DFT results

Crystal, Space group, Case, observed, Theory, Computed band gap [eV]
GaInN2, No. 26, "(010) surface, 11.8 Å thin film", "In0.5Ga0.5N (alloy, wurtzite, P63mc): band gap 1.75 eV (film, 295 K, optical absorption)", LDA, 0.46
GePtS2Se2, P2/m, "sheet, 2 layers", -, r2SCAN+rVV10, 1.06
C3Nb4Ta2, No. 12, "(110) surface, 5.9 Å thin film", -, LDA, 0.00
CdPbTe2, No. 166, "(11-20) surface, 4.4 Å thin film", -, GGA-PBEsol, 1.00
MgZnF4, Cmmm, "(100) surface, 10.1 Å film", -, HSE06@PBE, 6.46
monoclinic O2Zr, No. 14, "(010) surface, 7.9 Å thin film", bulk O2Zr (P21/c): band gap 5.5 eV, GGA-PBE, 2.04
Zn2GaAl2InO8, C2/m, -, -, GGA-PBE, 2.34
NiPd3Pt2Si3, Amm2, -, -, GGA-PBE, 0.00